{"formula": "TiRhCu2", "sg": "I4/mmm", "xc": "rVV10", "remark": "doubtful: it includes the strain energy of another functional's geometry", "formation energy from the elements [eV atom⁻¹]": -0.36}
{"formula": "Pd6Al5", "sg": "Immm", "xc": "DFT-r2SCAN", "formation energy from the elements [eV atom⁻¹]": -0.83}
{"formula": "tetragonal GaAu2MgBa", "sg": "I-4m2", "xc": "DFT-PBEsol", "formation energy from the elements [eV atom⁻¹]": -0.60}
{"formula": "monoclinic Al3Pt2Sr2", "sg": "C2/m", "xc": "r²SCAN+SOC", "remark": "doubtful: it includes the strain energy of another functional's geometry", "formation energy from the elements [eV atom⁻¹]": -0.89}
{"formula": "monoclinic ordered Mo0.5W0.5Ni4", "sg": "P2/m", "xc": "r²SCAN+rVV10", "remark": "doubtful: it includes the strain energy of another functional's geometry", "formation energy from the elements [eV atom⁻¹]": 0.19}
{"formula": "tetragonal ZnRhMg", "sg": "I4/mmm", "xc": "DFT-HSE06", "remark": "doubtful: it includes the strain energy of another functional's geometry", "formation energy from the elements [eV atom⁻¹]": -0.45}
{"formula": "orthorhombic MgGeAsP", "sg": "I2_12_12_1", "xc": "PET-OMAD-S (machine-learned potential)", "formation energy from the elements [eV atom⁻¹]": -0.26}
{"formula": "trigonal AlTa2Zr3C2", "sg": "P3m1", "xc": "SevenNet-0 (machine-learned potential)", "formation energy from the elements [eV atom⁻¹]": -0.52}
{"formula": "tetragonal ZnBeGe2As4", "sg": "I-4", "xc": "DFT-PBEsol", "formation energy from the elements [eV atom⁻¹]": -0.14}
{"formula": "HfTiO4", "sg": "I41md", "xc": "RPA@r²SCAN", "formation energy from the elements [eV atom⁻¹]": -3.44, "expt.": "HfTiO4 (orthorhombic alpha-PbO2 type, disordered, Pbcn): formation enthalpy -2034 kJ/mol (powder, 298 K, oxide-melt solution calorimetry with tabulated oxide enthalpies)"}
{"formula": "tetragonal Sn3ZnRh4Sr2", "sg": "P-4m2", "xc": "optB86b-vdW", "remark": "doubtful: it includes the strain energy of another functional's geometry", "formation energy from the elements [eV atom⁻¹]": -0.60}
{"formula": "monoclinic Pt3NiCo2Si6", "sg": "Pm", "xc": "DFT-HSE06", "remark": "doubtful: it includes the strain energy of another functional's geometry", "formation energy from the elements [eV atom⁻¹]": -0.52}
{"formula": "tetragonal ZnAg2Cl4", "sg": "I-4", "xc": "r²SCAN+D3(BJ)", "remark": "doubtful: it includes the strain energy of another functional's geometry", "formation energy from the elements [eV atom⁻¹]": -0.94}
{"formula": "monoclinic Zr2N2AtI", "sg": "C2/c", "xc": "r²SCAN+D3(BJ)", "formation energy from the elements [eV atom⁻¹]": -1.75}
{"formula": "rhombohedral Cu2Pt6Ca3Ba", "sg": "R3m", "xc": "DFT-r2SCAN", "formation energy from the elements [eV atom⁻¹]": -0.81}
{"formula": "tetragonal Ru2WTa3", "sg": "P4/mmm", "xc": "DFT-PBEsol", "formation energy from the elements [eV atom⁻¹]": -0.27}